Calculated properties

Within HSE06 hybrid DFT, TlBiSTe (R3m, #160) (on the lattice of KBiSTe) is found to have a calculated bandgap of 1.03 eV. Within DFT (PBEsol), BaSr3Mg2As3P (Cm, #8) is found to have a calculated bandgap of 1.01 eV. Within WC, TiZrCrRu (P4mm, #99) is found to have a calculated bandgap of 0.00 eV. Within HSE12, HfTaSi2 (P4/mmm, #123) (on the lattice of HfTaAl2) is found to have a calculated bandgap of 0.00 eV. Within RS-DDH, wurtzite CdS (P6_3mc, #186) is found to have a calculated bandgap of 2.29 eV. In experiments on it, the band gap is 2.42 eV. BeZn3Te4 (P-43m) (+1.5% biaxial strain in the (001) plane) was studied in BLYP+D3(BJ)-ATM, where its calculated bandgap equals 1.65 eV. MgZn3Se3Te (Amm2) was studied in HSE06 hybrid DFT, where its calculated bandgap equals 2.16 eV. Within HSE12s, Pd2PtSn (P4/mmm, #123) is found to have a calculated bandgap of 0.00 eV. Within WC, CaPt3ZnAl (P2/m) is found to have a calculated bandgap of 0.00 eV. Mo2MnS2Se4 (P3m1) was studied in r²SCAN-L (remark: not the ground state), where its calculated bandgap equals 0.00 eV. Within B1WC, Y3Tl3ZrTe8 (R-3m) is found to have a calculated bandgap of 0.87 eV. SrHfO3 (R-3, #148) (+2% biaxial strain in the (0001) plane) was studied in HSE06 hybrid DFT, where its calculated bandgap equals 5.96 eV. When unstrained SrHfO3 (cubic perovskite, Pm-3m) is measured, the band gap is 6.1 eV.